{"formula": "potassium tetrafluoronickelate(II) (K₂NiF₄)", "sg": "I4/mmm", "xc": "PBEsol", "volume [Å³/atom]": 14.7, "lab value": "volume = 15.06 Å³/atom (diffraction)"}